formula; space group; case; theory; remark; result; experiment
Ta6MoW4Cu; Imm2, orthorhombic; -; EAM (force field); -; bulk modulus B0 208 GPa; -
CuSnBi; Fddd; -; GGA-PBEsol; -; near-Fermi-level density of states (DOS, window half-width ≈ 0.4 eV) 0.404 states/eV per atom; -
Mn3FeCo4; Pmmm, orthorhombic; -; PET-OMat-S (machine-learned potential); without LO-TO splitting; highest-frequency Γ mode without LO–TO splitting 297 cm-1; -
VAgCd2; P4/mmm, tetragonal; -; r2SCAN meta-GGA; -; "reflectivity at 589 nm 65.85 %; index of refraction n for 589 nm light 5.468; extinction coefficient k at 589 nm 4.712; index of refraction n for 193 nm light 0.918; extinction coefficient k at 193 nm 1.967"; -
Ti3STe5; P3m1, trigonal; +3% biaxial strain in the (0001) plane; DFT-LDA; -; near-Fermi-level density of states (DOS, window half-width ≈ 0.2 eV) 0.532 states/eV per atom; -
Ca2CoO3; Immm; -; PET-OMat-S (machine-learned potential); -; lowest Γ-point phonon frequency excluding acoustic modes (imaginary reported as negative) 151.2 cm-1; -
AuPb4P2; C2/m, monoclinic; -; GGA-PBEsol; -; E_form 0.12 eV per atom; -
HfZr2Ag; P4/mmm, tetragonal; +2% biaxial strain in the (110) plane, other dimensions held; GGA-PBEsol; -; computed band gap 0.00 eV; -
Ir5Co; Amm2, orthorhombic; spins 90° spiral; BLYP; -; net spin moment 0.00 μ_B/atom; -
CaCdPH; P63mc; -; HSE06 hybrid DFT; -; computed band gap 1.83 eV; -
BePb3S4; I-42m, tetragonal; -; AM05; -; effective mass of electrons 0.90 m_0; -
CoRh6Pt; P4/mmm, tetragonal; -; r2SCAN meta-GGA; -; computed band gap 0.00 eV; -
FeGaAl; I4mm, tetragonal; -; OFR2; -; E_form -0.21 eV per atom; -
AgHgCdSiS4; I-4, tetragonal; -; GAM; -; E_form -0.26 eV per atom; -
Cs2SiF6; Fm-3m, cubic; -1% biaxial strain in the (111) plane; GGA-PBEsol; -; V/N 19.1 Å3/atom; unstrained Cs2SiF6 (Fm-3m): volume = 19.52 Å³/atom (diffraction)
CsPbBr3; I4/mcm, tetragonal; -; PET-OMat-S (machine-learned potential); -; V/N 42.0 Å3/atom; CsPbBr3 (Pnma): volume = 39.66 Å³/atom (293 K, diffraction)